Simulation summary

Compound, Space group, Case, experiment, Functional, Remark, Volume [Å³/atom]
YAg2AlH8, "I-4, no. 82", -, -, DFT-PBEsol, -, 9.8
AgCuAl3, P3m1, -, -, EAM (force field), -, 17.2
C15 MgZn2, "Fd-3m, no. 227", -, MgZn2 (P63/mmc): volume 16.23 Å³/atom (diffraction), SevenNet-l3i5 (machine-learned potential), -, 16.9
ordered Ta0.5Nb0.5P, "P-6, no. 174", -, -, PET-OMat-S (machine-learned potential), -, 18.2
Ru4Ge3C, "R3, no. 146", -, -, DFT-PBE, -, 13.9
BAl3Sb4, Pmm2, at 4.5 GPa, -, CHGNet 0.3.0 (machine-learned potential), -, 23.1
Ti4MoN5, C2/m, -3% biaxial strain in the (001) plane, -, GFN1-xTB (tight binding), -, 9.1
Sr2Fe2OS2F2, "I4/mmm, no. 139", [100] axis strained uniaxially by -1%, "unstrained Sr2Fe2OS2F2 (I4/mmm): volume 16.32 Å³/atom (293 K, diffraction)", PET-OMat-S (machine-learned potential), -, 17.0
cubic CaVO3, -, at p = 3 GPa, -, DFT-r2SCAN, -, 10.7
Ti2InC, P63/mmc, -, -, DFT-PBE, -, 15.2
VFe2P2, "Pbcm, no. 57", -, -, DFT-PBE, -, 11.3
ordered CuCl0.5I0.5, "Pmc21, no. 26", -, -, GFN1-xTB (tight binding), -, 25.1
La2FeScO6, "P4/mmm, no. 123", -, -, PET-OMat-S (machine-learned potential), -, 12.9
Ti2CN, R-3m, -, -, PET-MAD-S 1.6 (machine-learned potential), -, 9.9
Ag4PdCuSn2, Pm, +0.75% biaxial strain in the (001) plane, -, DFT-PBEsol, -, 17.1
MgZn5O6, R3, at 4 GPa, -, DFT-PBE, -, 11.9
Zr5CuPb3, "P63/mcm, no. 193", at p = 1 GPa, -, DFT-PBE, -, 21.9
Ta2CN, P-6m2, +2.4% uniaxial strain along [0001], -, optB88-vdW, -, 11.4
NdInOS, "P4/nmm, no. 129", -, -, DFT-PBEsol, -, 19.6
SbGaSe2Te, "Pm, no. 6", [100] axis strained uniaxially by +4.5%, -, PBE+D3(BJ), -, 25.9
InAl3O6, Cm, -1% biaxial strain in the (001) plane, -, SevenNet-0 (machine-learned potential), -, 10.7
ordered Hf0.5Zr0.5O2, "Cmmm, no. 65", -, -, DFT (LDA), -, 12.3
SrAl2TiO6, "R32, no. 155", -, -, DFT-r2SCAN, -, 10.1
PbSiGe2, "P-4m2, no. 115", [100] axis strained uniaxially by +2.4%, -, DFT-PBEsol, -, 26.1
Na3Li3Cl4I2, P2/m, +3% biaxial strain in the (100) plane, -, DFT-PBEsol, -, 23.3
double perovskite Ba2ZnMoO6, -, at p = 4 GPa, -, SevenNet-0 (machine-learned potential), -, 13.5
cobalt (Co), "Fm-3m, no. 225", -, volume 11.17 Å³/atom (diffraction), DFT-PBE, doubtful, 10.4
Ru3Co, Imm2, -, -, PET-OMat-S (machine-learned potential), -, 13.0
Ge2Si, "C2/m, no. 12", "biaxial ε_∥ = +1%, (001) plane", -, Tersoff (force field), -, 22.0
cubic BaMoO3, -, -, -, DFT-PBEsol, -, 13.0
ordered Hg0.5Zn0.5Se0.25S0.25Te0.5, "P3m1, no. 156", -, -, PET-OMat-S (machine-learned potential), -, 29.1
PtFeNi6, Fm-3m, -, -, DFT-PBEsol, -, 11.2